DFT results

Ca3Al4Cd2 (P-62m, #189) was studied in PBEsol, where its resistivity at 300 K equals 27.6 μΩ cm.
Hf3Si (I4/mmm) was studied in PBEsol, where its resistivity at 300 K equals 45.6 μΩ cm.
Within r²SCAN, RuAl3 (P-3m1, #164) is found to have a resistivity at 300 K of 13.1 μΩ cm.
Within r²SCAN, CaLaPd (I4mm, #107) is found to have a resistivity at 300 K of 48.7 μΩ cm.
Within PBEsol, Hf2GaN (R3m) (at 2.5 GPa) is found to have a resistivity at 300 K of 21.0 μΩ cm.
Within PBEsol, VRu (P4/nmm, #129) is found to have a resistivity at 300 K of 29.3 μΩ cm.
W3Al2Si4 (C2) was studied in r²SCAN, where its resistivity at 300 K equals 48.2 μΩ cm.
CaPt2B2C (I4/mmm, #139) was studied in r²SCAN, where its resistivity at 300 K equals 16.5 μΩ cm.
Within PBEsol, AgCuAl2 (Pmm2, #25) (fixed AgCuZn2 cell) is found to have a resistivity at 300 K of 8.3 μΩ cm.
Within r²SCAN, V2In (I4/mmm) (+3% uniaxial strain along [001], other dimensions held) is found to have a resistivity at 300 K of 17.7 μΩ cm.
WVGeSi3 (Cm, #8) was studied in r²SCAN, where its resistivity at 300 K equals 16.6 μΩ cm.
CaC6 (R-3m, #166) was studied in PBEsol, where its resistivity at 300 K equals 18.5 μΩ cm. Experiment gives it a resistivity of 46 μΩ cm (in the basal plane, 300 K, dc four-probe).
Within PBEsol, CaAlSi (I4_1md, #109) is found to have a resistivity at 300 K of 101.5 μΩ cm.
Within PBEsol, Ba2RuRhGe2 (P-4m2, #115) (remark: doubtful) is found to have a resistivity at 300 K of 66.1 μΩ cm.
TaCuAl (Imma) was studied in r²SCAN, where its resistivity at 300 K equals 23.0 μΩ cm.
Within PBEsol, Nb2GaC (R-3m) is found to have a resistivity at 300 K of 24.6 μΩ cm.
Ta2W3C5 (Amm2) was studied in r²SCAN, where its resistivity at 300 K equals 32.2 μΩ cm.
WAl3 (Pmm2, #25) was studied in PBEsol, where its resistivity at 300 K equals 20.8 μΩ cm.
Within PBEsol, TaWMo (Amm2, #38) is found to have a resistivity at 300 K of 4.3 μΩ cm.
Within r²SCAN, Zr3AgAl3Si2 (P-62m, #189) (remark: doubtful) is found to have a resistivity at 300 K of 244.7 μΩ cm.
Within PBEsol, W (Im-3m) (+0.5% uniaxial strain along [111]) is found to have a resistivity at 300 K of 5.1 μΩ cm. In the lab, unstrained W (bcc, Im-3m) shows a resistivity of 5.6 μΩ cm (298 K).
CaScTaIr2 (I-4m2, #119) was studied in r²SCAN, where its resistivity at 300 K equals 56.5 μΩ cm.
Lu2NS (R3m, #160) was studied in r²SCAN, where its resistivity at 300 K equals 44.3 μΩ cm.
Within PBEsol, Zr3V3N4 (R32, #155) is found to have a resistivity at 300 K of 98.1 μΩ cm.
Within PBEsol, Cu6ZnGe (P-6m2, #187) is found to have a resistivity at 300 K of 6.7 μΩ cm.
Within r²SCAN, Ba4GeP (P4/mmm, #123) (remark: doubtful) is found to have a resistivity at 300 K of 97.7 μΩ cm.
Nb6IrNi (Pm-3, #200) was studied in r²SCAN, where its resistivity at 300 K equals 67.0 μΩ cm.
Within PBEsol, Ti2MoSn (Cmcm, #63) (remark: doubtful) is found to have a resistivity at 300 K of 46.1 μΩ cm.
Ti2MoAu (P4/mmm, #123) was studied in r²SCAN, where its resistivity at 300 K equals 29.8 μΩ cm.
Within r²SCAN, AlPd2Ga (Cmcm, #63) is found to have a resistivity at 300 K of 13.1 μΩ cm.
Within PBEsol, SrIrGe3 (I4mm, #107) (fixed SrNiGe3 cell) is found to have a resistivity at 300 K of 21.5 μΩ cm.
Sc2GaP (R-3m, #166) was studied in PBEsol, where its resistivity at 300 K equals 33.5 μΩ cm.